Simulation summary

| Compound | Symmetry | Case | Method | Electron affinity χ [eV] | expt. |
|---|---|---|---|---|---|
| Al$_{3}$GaP$_{4}$ | Cm | (0 1 0) surface, 9.6 Å thick film | GGA-PBE | 3.97 | - |
| InAlP2 | - | (11-20) film, about 8 Å thick ({110} on the underlying cubic axes), with Sb for the outermost P | GGA-PBE | 3.78 | - |
| zirconium diselenide | P6$_{3}$/mmc | sheet, 1 monolayer | PBE+D3(BJ) | 5.51 | ZrSe2 (P-3m1): electron affinity 5.02 eV ((001) face, photoemission threshold minus known band gap) |
| zinc-blende silicon carbide | - | (1 1 0) surface, film thickness: 13.9 Å, termination: H | HSE06@PBE | 3.07 | - |
| VNbO4 | Imm2 | (100) surface, 4.0 Å film | GGA-PBE | 3.96 | - |
| HZO | Pmmn | (1 0 0) surface, 3.6 Å thick film | HSE06@PBE | 1.76 | - |
| In2GaAs3 | Cc | (010) surface, 12.6 Å film | vdW-DF-C09 | 4.16 | - |
| Al$_{4}$P$_{3}$As | Cm | (0 1 0) surface, 7.8 Å thick film | HSE | 4.13 | - |